Relaxed structures from a DFT study of interstitial Mn in Pb2ZrTiO6 (R3m)

They can include metastable forms and reference structures, such as a clean host or a free molecule. Learned potentials proposed many of the starting structures, and made any amorphous part.

A periodic cell (36 O, 12 Pb, 6 Ti and 6 Zr atoms), relaxed in DD-RSH-CAM with forces of up to 0.10 eV/Å left:
60
Lattice="5.7339 -6.621 -4.7477 -2.867 8.2762 -4.7477 5.7339 6.621 4.7477" pbc="T T T"
O 4.22 2.443 -7.636
Ti 2.922 1.667 -6.244
O 2.852 3.319 -5.35
O 5.745 -1.655 -5.313
O 4.306 0.865 -5.324
O 1.429 5.798 -5.341
O 4.334 5.823 -5.303
O 7.179 5.822 -5.345
Pb 5.712 -6.579 -4.743
Pb 2.935 -1.659 -4.734
Pb 5.8 3.323 -4.738
Pb 0.044 3.364 -4.73
Zr 5.767 0.018 -3.858
Zr 2.899 4.993 -3.883
Zr 8.646 4.995 -3.866
O 4.239 -0.868 -2.883
O 7.3 -0.833 -2.884
O 5.762 1.774 -2.904
O 4.355 4.049 -2.885
O 1.376 4.087 -2.894
O 7.076 4.14 -2.9
O 2.812 6.724 -2.895
O 8.556 6.746 -2.893
O 1.476 9.039 -2.892
O 4.202 9.055 -2.877
O 7.252 9.087 -2.906
Pb 5.598 -3.341 -2.422
Pb 8.689 1.652 -2.407
Pb 2.935 1.819 -2.412
Pb 5.847 6.629 -2.404
Pb 0.144 6.746 -2.418
Ti 8.574 -1.654 -1.489
Ti 2.876 -1.592 -1.492
Ti 5.78 3.33 -1.497
Ti 0.019 3.358 -1.487
Ti 2.926 8.324 -1.482
O 2.889 -0.015 -0.568
O 8.647 0.02 -0.605
O 1.455 2.502 -0.596
O 4.333 2.486 -0.588
O 7.182 2.51 -0.595
O 10.074 2.5 -0.588
O 5.75 4.965 -0.605
O 1.452 7.457 -0.588
O 4.29 7.454 -0.581
O 7.19 7.456 -0.604
O 2.852 9.928 -0.567
O 4.316 12.421 -0.593
Pb 5.678 0.034 0.02
Pb 2.924 5.053 0.011
Zr 2.856 1.716 0.886
Zr 8.579 1.654 0.871
Zr 5.792 6.66 0.868
O 8.68 3.403 1.83
O 4.274 5.746 1.837
O 5.74 8.386 1.849
O 2.897 3.441 1.873
O 7.257 5.698 1.863
O 4.396 10.722 1.871
Pb 5.719 3.469 2.344
